## Sn8Nb7O24(AsO4) in Cm
r²SCANh results
magnetization M: 0.00 μB/atom

## CrCo4 (120) surface in I4/m
DFT-r2SCAN results
work function φ: 4.25 eV

## CuCdAlTe3 in C2221
DFT-r2SCAN results
r2SCAN electronic dielectric constant: 8.20

## NaSbBr4 (010) surface in P2/c
r²SCAN+rVV10 results
surface formation energy: 0.15 J/m²

## Hf2ZrSi2 (310) surface in P4/mbm
DFT-r2SCAN results
work function φ: 3.90 eV

## Hf5N2 in C2/c, dilute Y solute
DFT-r2SCAN results
Y solution enthalpy: 0.70 eV
Y solution enthalpy at saturation: 0.82 eV
Y solute misfit volume ΔV: 6.0 Å^3

## ReFe15Pt40 (010) surface in P1
DFT-r2SCAN results
surface formation energy: 2.00 J/m²

## Sc2Hf3N4 in P-3m1, neutral N vacancy, at the N-rich extreme
DFT-r2SCAN results
ΔE_f: 3.51 eV

## BeHgSi2P4 in I-4
an optimally tuned hybrid (PBE-based) results
optimally tuned α_SR: 22.3 %
Wannier function spread (tuning orbital): 2.82 Å²

## ZrTaSb in I4/mmm
DFT-PBEsol results
formation energy from the elements: -0.51 eV per atom

## CdIn4As4S in R3m, Na interstitial
a hydrogen-like model (on r²SCAN+rVV10's band mass) results
remark: a hydrogen-like estimate
E_C − E_D: 0.00 eV
deepest defect level measured from the nearest band edge: 0.00 eV

## Bi24V2O41 in P222, Ru on V's site
the study of a defect (r²SCAN, against HSE06's band edges) results
ΔE_f of the defect at midgap under optimal growth conditions for its formation: 1.23 eV

## fct FePt (101) surface
DFT-r2SCAN results
meta-GGA (r2SCAN) adsorption energy for *O: -0.213 eV

## Fe3Co4Ge2 in P-3m1, dilute Pb solute
DFT-r2SCAN results
solution energy of Pb on the Ge site: 2.41 eV
heat of solution of lead on the germanium sublattice at the solubility limit: 2.41 eV
volume change per Pb atom substituting for Ge: 10.4 Å^3

## BaAg2Te2 in Pnma
a fit to the RPA's screening (on r²SCAN's bands) results
screening parameter: 1.21 Å⁻¹

## α-WC
DFT-r2SCAN results
V/N: 10.4 Å3/atom
experiment: volume = 10.38 Å³/atom (300 K, diffraction)

## YCu2Al5 in Immm
DFT-r2SCAN results
magnetization M: 0.00 μB/atom

## BaSr2Ag in Pnma, neutral Sr vacancy, at the Sr-rich extreme
DFT-r2SCAN results
ΔE_f: 1.08 eV

## Mg2RhCu3 in R-3m, (10-17) surface
r²SCAN+rVV10 results
surface formation energy: 1.75 J/m²

## La2AgIn8 (113) surface in P4/mmm
DFT-r2SCAN results
work function φ: 3.81 eV

## ScIn3S6 in R3
r²SCAN+rVV10 results
compression modulus: 87 GPa

## TaWSe4 in P-6m2
r²SCAN+D4 results
compression modulus: 45 GPa

## SrPd2Si2 in I4/mmm, (103) surface
DFT-r2SCAN results
surface formation energy: 0.91 J/m²

## Tb2Ir2Si (110) surface in C2/c
DFT-r2SCAN results
work function φ: 2.72 eV